Computed values

crystal	space group	theory	remark	E_form [eV atom⁻¹]	measured
In2Ga3AlP6	P-4m2	WC	-	-0.34	-
tetragonal Co₂FePt	#123	HSE06	-	-0.42	-
Ba4SSe3	R-3m	HSE06	-	-2.30	-
rhombohedral B₂Nb	#166	LDA	-	-0.27	B2Nb (P6/mmm): formation enthalpy -251.2 kJ/mol (298 K)
orthorhombic AlGaSc	#63	WC	-	-0.52	-
trigonal Al₄N₃P	#156	PET-OMat-S (machine-learned potential)	-	-1.03	-
trigonal BeKLiTe₂	#156	PET-OMAD-S+D3(BJ) (machine-learned potential)	-	-0.70	-
cubic AlPt₃	#221	r²SCAN	-	-0.72	AlPt3 (P4/mbm): formation enthalpy -280 kJ/mol (quoted from the de Boer 1988 and Pretorius 1991 compilations)
rhombohedral BaI₆Rb₂Sr	#146	r²SCAN	-	-2.03	-
monoclinic CCl₂LuSc	#10	LAK	doubtful: it includes the strain energy of another functional's geometry	-1.81	-
hexagonal PtRuTi	#194	GGA-PBEsol	-	-0.63	-
rhombohedral Ge₄PbSi₃	#160	PET-OMAD-S (machine-learned potential)	-	0.14	-